compound; symmetry; system; theory; remark; result; measured
TiNiSi; F-43m; +1.6% uniaxial strain along [111]; DFT-PBEsol; -; "energy relative to the unstrained cell 2.646 meV/atom; uniaxial stress, positive in tension 4.201 GPa"; -
TiSiO4; P2; -; DFT-HSE06; -; calculated band gap 5.8 eV; -
Fe₂CoPd; P4/mmm; -; EAM (force field); -; "shear modulus (Hill average) 38.39 GPa; Young's modulus (Hill average) 106.5 GPa; elastic constant C11 223.8 GPa; elastic constant C12 127.2 GPa; elastic constant C13 158.8 GPa; elastic constant C33 152.0 GPa"; -
CoHfO₃; R3̄; -; DFT-HSE06; -; magnetic moment 0.6 μB/atom; -
Cu3TeS3Cl; R3m; -; DFT-PBE; doubtful; hole mass (harmonic mean over directions) 0.937 m_e; -
CuCrO₂; C2/m; +1.6% uniaxial strain along [001]; PET-OMat-S (machine-learned potential); -; volume 12 Å³/atom; unstrained CuCrO2 (R-3m): volume = 10.91 Å³/atom (diffraction)
GeZr₂TiO₈; I4̄; -; DFT-PBEsol; -; hole mass (harmonic mean over directions) 2.012 m_e; -
t-Te; -; -1.2% uniaxial strain along [1-100]; DFT-PBE; -; "energy relative to the unstrained cell 0.331 meV/atom; uniaxial stress, positive in tension -0.233 GPa"; -
Al₂AsSb; R3m; +0.8% biaxial strain in the (10-10) plane; HSE06@PBE; -; calculated smallest direct gap 0.881 eV; -
InAlO₃; P6₃/mmc; -0.5% uniaxial strain along [0001]; PET-OMat-S (machine-learned potential); without LO-TO splitting; highest zone-center phonon 755 cm-1; -
In7GaAsSb7; R3m; -; DFT-PBE; -; volume 35 Å³/atom; -
hcp Rh; P6₃/mmc; -; PET-OMAD-S (machine-learned potential); -; bulk modulus 300 GPa; Rh (fcc, Fm-3m): bulk modulus = 264 GPa (ultrasound)
kalsilite (KAlSiO4); P63; -; DFT-PBEsol; -; "lattice constant a 5.158 Å; lattice constant c 8.807 Å; density 2.588 g/cm³; mean distance to the nearest neighbour 1.832 Å; shortest distance from K to its first shell of neighbours 2.930 Å; longest distance from K to its first shell of neighbours 2.978 Å"; a = 5.16, c = 8.703 Å (kalsilite, 298 K, X-ray diffraction), density = 2.61 g/cm³ (kalsilite)
WMoSe4; -; sheet, +0.8% biaxial strain in its plane; optB86b-vdW; -; electron effective mass 0.42 m_e; -
MnHg₂Ga₂; Fmmm; -; MACE-MPA-0 (machine-learned potential); not the ground state; volume 22 Å³/atom; -
CuBiSCl₂; Cmcm; -1% uniaxial strain along [100]; PBE+D3(BJ); -; "lattice constant a 3.974 Å; lattice constant b 12.62 Å; lattice constant c 8.472 Å; density 5.869 g/cm³; mean distance to the nearest neighbour 2.554 Å; shortest distance from Bi to its first shell of neighbours 2.696 Å"; CuBiSCl2 (orthorhombic Cmcm): a = 3.978, b = 12.763, c = 8.604 Å (precession-assisted 3D electron diffraction, on the paper's own axes)
HfMoSe₃Te; P3m1; +1.12% shear strain between [11-20] and [0001]; r2SCAN+rVV10; -; "density of states within about 0.2 eV of the Fermi level 0.282 states/eV per atom; energy relative to the unstrained cell 0.094 meV/atom; shear stress 0.099 GPa"; -
NiZr; Pm-3m; -; LAK; -; formation energy -0.2 eV/atom; NiZr (Cmcm): formation enthalpy = -101 kJ/mol, or -0.523 eV per atom (give or take 0.016, by direct synthesis calorimetry)
ZrSiO₄; Cmmm; at 12 GPa; DFT-PBEsol; -; "lattice constant a 6.285 Å; lattice constant b 6.436 Å; lattice constant c 2.921 Å; density 5.152 g/cm³; mean distance to the nearest neighbour 1.829 Å; shortest distance from Si to its first shell of neighbours 1.744 Å"; ZrSiO4 (zircon, I41/amd) at ambient pressure: density = 4.7 g/cm³ (mineral)
CdHg₂Se₃; Imm2; -; RPBE; -; calculated band gap 0.0 eV; -
cubic WO₃; -; -0.5% biaxial strain in the (001) plane; PET-OMAD-S (machine-learned potential); -; lowest optical phonon at the zone centre (negative if imaginary) -207.8 cm⁻¹; -
MgI₂; -; 2D sheet; r2SCAN+rVV10; -; calculated smallest direct gap 4.436 eV; -
Sn₃GeSi₂N₈; Imm2; -2.4% biaxial strain in the (010) plane, other dimensions held; DFT-PBEsol; -; calculated band gap 1.0 eV; -
cubic CaNbO₃; -; -; MACE-MPA-0 (machine-learned potential); -; "shear modulus (Hill average) 65.92 GPa; Young's modulus (Hill average) 177.4 GPa; elastic constant C11 376.2 GPa; elastic constant C12 99.12 GPa; elastic constant C44 38.05 GPa; Poisson's ratio (Hill average) 0.346"; -
AsBiO₄; Cmcm; -; WC; -; hole mass (harmonic mean over directions) 0.595 m_e; -
Sn₄SSeTe₂; -; 2D sheet; rev-vdW-DF2; doubtful; electron affinity 3.9 eV; -
PbTiO₃; Amm2; +1.5% biaxial strain in the (001) plane; HSEsol; -; calculated smallest direct gap 3.591 eV; -
LiBiO₃; R3̄c; -1% biaxial strain in the (0001) plane; DFT-PBEsol; -; electron effective mass 0.55 m_e; -
Zr2Ni; I4/mcm; at 6 GPa; optB88-vdW; -; calculated band gap 0.0 eV; Zr2Ni (I4/mcm) at ambient pressure: band gap = 0 eV (a metal, no gap)
Sb₂Cr₂O₇; Fd3̄m; -; PBE+U; -; lattice constant a 10.26 Å; -
TaC; P6₃/mmc; -; optB86b-vdW; -; volume 13 Å³/atom; TaC (Fm-3m): volume = 11.04 Å³/atom (diffraction)
GeBiSbS₄; R3m; -; SCAN; doubtful: the gap is so narrow that the bands may be inverted; electron effective mass 0.64 m_e; -